DFT results

orthorhombic Si6 Ta2 Zr1 (space group No. 21) ((010) biaxial strain, ε∥ = -2.4%, ε⊥ = 0) was studied in DFT (PBE), where its calculated band gap equals 0.00 eV.

Within HSEsol, Ruddlesden-Popper Sr2MnO4 (+1.6% (001) biaxial strain) is found to have a calculated band gap of 1.82 eV.

Within GLLB-SC, α-lead fluoride (+3.6% (001) biaxial strain) is found to have a calculated band gap of 7.08 eV. In experiments on unstrained PbF2 (phase not stated), the band gap is 5.8 eV (300 K).

Within HSE06@PBE, orthorhombic ordered PbS0.25Se0.75 (space group No. 25) is found to have a calculated band gap of 0.63 eV.

ZrSiO4 (space group P-421m) was studied in DFT (PBEsol), where its calculated band gap equals 2.65 eV. In experiments on ZrSiO4 (body-centred tetragonal, I41/amd), the band gap is 6.5 eV (approximate).

Within GFN1-xTB (tight binding), orthorhombic Al1 B5 P6 (space group No. 38) (external pressure of 2 GPa) is found to have a calculated band gap of 0.00 eV.

trigonal ordered Hf0.5Zr0.5S1.5Se0.5 (space group No. 156) (uniaxial strain ε = +1% along [0001]) was studied in HSE06@PBE, where its calculated band gap equals 1.22 eV.

monoclinic C1 Ge3 O8 (space group No. 5) was studied in HSE06@PBE, where its calculated band gap equals 5.41 eV.

Within HSE06@PBE, rhombohedral AgBiSe2 (space group R-3m) (-1.5% uniaxial strain along [0001]) is found to have a calculated band gap of 0.68 eV. Experimentally, unstrained AgBiSe2 (P-3m1) has a band gap of 0.6 eV (at an unstated temperature).

hexagonal Cd2 Mg1 S3 (space group No. 186) (external pressure of 6 GPa) was studied in DFT (PBE), where its calculated band gap equals 1.83 eV.

Within HSE06@PBE, cubic Al6 Cd4 O12 S1 (space group No. 217) is found to have a calculated band gap of 4.22 eV.

An atomically thin sheet of molybdenum disulfide (uniaxial Δa/a0 = +3%, with a the shortest lattice vector) was studied in hybrid DFT (HSE06), where its calculated band gap equals 1.89 eV.